| Compound | Space group | System | Functional | Average volume per atom [A^3/atom] | observed |
|---|---|---|---|---|---|
| Sr3Ag2Zn | P2/m | - | HSE12 | 31.1 | - |
| Al3GaO6 | Pc, No. 7 | +2% axial strain in the [010] direction | PET-OMat-S (machine-learned potential) | 9.0 | - |
| Pb5SeTe4 | R3m, No. 160 | - | DFT (r2SCAN) | 44.2 | - |
| Nb2Zr2C3 | R3m, No. 160 | - | PET-OMAD-S (machine-learned potential) | 13.3 | - |
| HgZnSeTe | R3m, No. 160 | - | DFT-PBEsol | 28.3 | - |
| TiCu2Co2 | I4/mmm | - | DFT-PBEsol | 12.0 | - |
| LiHfIrSi | F-43m | - | PET-OMat-S (machine-learned potential) | 14.7 | - |
| HgZnS2 | Pna21, No. 33 | -1% (001) biaxial strain | PET-MAD-S 1.6 (machine-learned potential) | 22.3 | - |
| rock-salt InN | Fm-3m | - | HISS | 12.2 | InN (P63mc): volume = 15.39 Å³/atom (diffraction) |
| MgLa2 | Cmcm | - | HSEsol | 33.1 | - |
| Pt2Al | Fm-3m | - | hybrid DFT (HSE06) | 16.0 | - |
| In3Ga2P4Sb | R3m, No. 160 | +1.6% (0001) biaxial strain | DFT-PBEsol | 25.5 | - |
| Nb2WMo | P4mm | - | PET-MAD-S 1.6 (machine-learned potential) | 17.0 | - |
| BaAu2GaGe | I-4m2, No. 119 | - | r²SCAN+SOC | 23.0 | - |
| InAu2Bi | Pm | at 8 GPa | DFT-PBEsol | 20.7 | - |
| ZrPtZn | Cmcm, No. 63 | - | SevenNet-l3i5 (machine-learned potential) | 17.8 | - |